First-principles data

tetragonal SnF2(0 0 1) surface, film 6.1 angstroms in thickness | PBE0@PBE | calculated minimum direct band gap: 4.970 eV
Mn3Ir in P6_3/mmc, no. 194 | r2SCAN+rVV10 | formation energy per atom: 0.12 eV/atom
HfPdSi in Pnma, no. 62 | DFT-PBE | V/N: 16.3 Å³ per atom [experiment: volume = 16.05 Å³/atom (diffraction)]
Zr4CN3 in C2/m | DFT-r2SCAN | formation energy per atom: -1.65 eV/atom
TaVO5 in Pmn2_1, no. 31 | DFT-PBE | formation energy per atom: -2.54 eV/atom
ThZn4 in I4/mmm, no. 139, -1.5% biaxial strain in the (001) plane | DFT-r2SCAN | DOS within ~0.4 eV of EF: 0.546 states/eV per atom
InAl2P2As in P3m1, no. 156 | DFT (LDA) | arithmetic mean of the Voigt and Reuss shear moduli: 39.95 GPa | VRH Young's modulus: 102.4 GPa | elastic stiffness c11: 138.9 GPa | elastic stiffness c12: 51.55 GPa
WMoGe2Si2 in Amm2, no. 38 | DFT-PBE (remark: doubtful) | DOS within ~0.2 eV of EF: 0.153 states/eV per atom
Ru2Al3 in I4/mmm, neutral Al-on-Ru antisite, 25-atom cell, Al-rich | LAK (remark: doubtful: it includes the strain energy of another functional's geometry) | defect formation energy: -0.13 eV
In3AlGa2N6 in P31m, no. 157 | rSCAN (remark: doubtful: it includes the strain energy of another functional's geometry) | InGaN2–InAlN2 mixing energy (P3m1 endmembers as reference): -1.420 meV per atom
GaAlO3 in R32, neutral Al vacancy, 40-atom cell | HSEsol | calculated widest DOS gap near the Fermi level EF: 3.991 eV | calculated energy of the lowest unoccupied state relative to the highest occupied state: 1.070 eV | net spin magnetization integrated over the cell: 3 μB | maximum local spin moment: 0.600 μB [experiment: GaAlO3 (alloy, R-3c): band gap = 6.45 eV (film, XPS energy-loss onset)]
LiFe6Si4 in R-3m | DFT (LDA) (remark: doubtful: it includes the strain energy of another functional's geometry) | formation energy per atom: -0.45 eV/atom
cubic perovskite SrSiO3, neutral O_i, 40-atom cell, μi = μi(pure element) | MACE-MPA-0 (machine-learned potential) | defect formation energy: 3.16 eV
In2Hf2O7 in C2/m, no. 12 | DFT-PBEsol | one-third of the trace of the high-frequency dielectric tensor: 3.964 | n∞ (orientational average): 1.991
MgZnSn4O10 in Amm2, Ga substituting for Sn (site 1 of 2), 1 in 12 | MACE-MPA-0 (machine-learned potential) | ΔE_sub: 0.19 eV
Li2HCl(10-10) surface in R-3m, no. 166, film 3.8 angstroms in thickness | DFT-PBEsol | surface energy σ: 0.31 J/m2
CsMn2P2 in I4/mmm, neutral P vacancy, 25-atom cell, from the pure elements | DFT-PBEsol | defect formation energy: 3.61 eV
chalcopyrite CuGaSe2(1 1 0) surface, film 4.0 angstroms in thickness | DFT (LDA) | electron affinity χ: 4.01 eV [experiment: CuGaSe2 (I-42d): electron affinity = 4 eV]
In3GaPSb3 in Pmm2, neutral Sb vacancy (site 1 of 3), 32-atom cell, from the pure elements | DFT-r2SCAN (remark: doubtful: it includes the strain energy of another functional's geometry) | defect formation energy: 2.28 eV
Ru2Ni2SnGeSi2 in Pm, no. 6 | SevenNet-l3i5 (machine-learned potential) (remark: doubtful: it relaxed to a cell whose proportions differ from the given one's by over 8%) | V/N: 14.6 Å³ per atom
SnS2, neutral S_Sn in a sheet, 36-atom supercell, Sn-rich conditions | DFT-PBEsol | defect formation energy: 3.34 eV
CoCuAl3 in P3m1, (11-20) surface, 8.1 Å film | optB86b-vdW (remark: doubtful: it includes the strain energy of another functional's geometry) | surface energy σ: 1.80 J/m2
V2TaNbO8 in C222 | PET-OMat-S (machine-learned potential) | arithmetic mean of the Voigt and Reuss shear moduli: 54.98 GPa | VRH Young's modulus: 148.6 GPa | highest Gamma-point phonon wavenumber of the calculated cell: 866.9 cm-1 | VNbO4–VTaO4 mixing energy (I-4m2 endmembers as reference): 0.694 meV per atom | Hill-averaged Poisson ratio: 0.352 | longitudinal acoustic velocity (polycrystalline average): 6.659 km s⁻¹
1T-PdTe2(11-20) surface, film 10.1 angstroms in thickness | DFT-r2SCAN | work function: 4.82 eV
Na6SiTe(11-20) surface in P-6m2, no. 187, film 5.3 angstroms in thickness | DFT-PBE | ionisation energy: 1.71 eV
hexagonal Na3P in P6_3/mmc, no. 194, Ge_P, substitution level 1/6 | SevenNet-l3i5 (machine-learned potential) | ΔE_sub: 1.33 eV
Sr2TiTaO6 in I4/m, no. 87, Zr_Ta, substitution level 1/4 | DFT-PBE | DOS within ~0.4 eV of EF: 0.193 states/eV per atom
CaCu5-type LaNi5 | SCAN | DOS within ~0.4 eV of EF: 0.799 states/eV per atom | DOS spin polarization near EF: -49.54 % | maximum local spin moment: 0.444 μB
Ga4Al4P3As5 in Pm, Sn substituting for Ga (site 4 of 4), 1 in 8 | DFT-PBE (remark: doubtful: it includes the strain energy of another functional's geometry) | ΔE_sub: 1.39 eV
Ti2CuAl3(0 1 0) surface in Cm, no. 8, film 7.7 angstroms in thickness | EAM (force field) | surface energy σ: 1.19 J/m2
Ga2O3, (100) surface slab, roughly 12 Å in thickness, outermost Ga sites occupied by Al | HSE06@PBE | calculated bandgap energy: 4.33 eV
TiN in P-6m2, (11-20) surface, 10.1 Å film | DFT-PBEsol | mean nearest-neighbour (NN) spacing: 2.043 angstrom | z_max − z_min of the slab's atomic positions: 8.340 angstrom | shortest interatomic distance: 1.915 angstrom